In the lab, unstrained Y2C (R-3m) shows a volume of 22.71 Å³/atom (diffraction). We ran PBE on diyttrium carbide (Y₂C) (No. 166) (+3% uniaxial strain along [0001]) and found that its mean atomic volume is 23.6 Å3/atom.
Measurements on ScB2 (P6/mmm) find a resistivity of 15 μΩ cm (295 K). We ran r²SCAN on AlB2-type scandium diboride and found that its e-ph resistivity at room temperature (I ∥ ab) is 8.451 μΩ·cm, its phonon contribution to the c-axis resistivity at room temperature is 9.390 μΩ·cm, its dimensionless electron–phonon coupling λel-ph is 0.319 and its average distance an electron travels between collisions at room temperature is 13.48 nm.
When Co₂ZrSi₂ (No. 139) is calculated with PET-OMAD-S (machine-learned potential), the bulk modulus is 182 GPa.
When In2GaN3 (I4/mmm) is calculated with PBE0, the calculated band gap Eg is 1.87 eV.